DFT results

[DD-RSH-CAM] CuI₂O₆ [No. 11] (remark: doubtful): calculated max. energy gap near EF = 5.340 eV
[M05-2X] Na₃TeH [No. 194], Te-site Se, substitution level 1/6: calculated max. energy gap near EF = 5.918 eV, calculated HOMO-LUMO energy gap ΔEHL = 5.918 eV
[DFT-r2SCAN] SnGe3Si6 [R3m]: calculated max. energy gap near EF = 0.270 eV, calculated HOMO-LUMO energy gap ΔEHL = 0.270 eV
[DD-r²SCANH] ordered Mg₀.₂₅Zn₀.₇₅S₀.₂₅Se₀.₇₅ [No. 8], Mg-site Au, substitution level 1/4 (remark: doubtful: a missing or small moment may come from starting with too little spin, or none): calculated max. energy gap near EF = 2.247 eV, calculated HOMO-LUMO energy gap ΔEHL = 0.000 eV, total spin magnetic moment of the cell = 0.000 μB, highest spin moment of any atom = 0.000 μB
[DFT (LDA)] KNa₂SbCl₆ [No. 146], Na-site Pb (site 1 of 2), substitution level 1/8 (remark: doubtful: the moment doesn't fit the electron count, so bands are partly filled on this k-mesh): calculated max. energy gap near EF = 3.032 eV, calculated HOMO-LUMO energy gap ΔEHL = 0.000 eV
[DFT-r2SCAN] wolframite-type scandium niobate [No. 13], Nb-site Re, substitution level 1/4: calculated max. energy gap near EF = 2.124 eV, calculated HOMO-LUMO energy gap ΔEHL = 0.532 eV [experiment: ScNbO4 (P2/c): optical gap 4.8 eV (from a fit with excitons, not a Tauc plot, at room temperature, by diffuse reflectance, on a powder)]
[r²SCAN0] ordered Mg₀.₂Hg₀.₄Zn₀.₄S [No. 160], neutral O interstitial, simulation box of 30 atoms: calculated max. energy gap near EF = 2.656 eV, calculated HOMO-LUMO energy gap ΔEHL = 2.656 eV
[DFT-PBEsol] pyrochlore indium germanate, Ge-site Cu, substitution level 1/8: calculated max. energy gap near EF = 0.279 eV, calculated HOMO-LUMO energy gap ΔEHL = 0.131 eV [experiment: undoped In2Ge2O7 (C2/m): band gap 4.43 eV]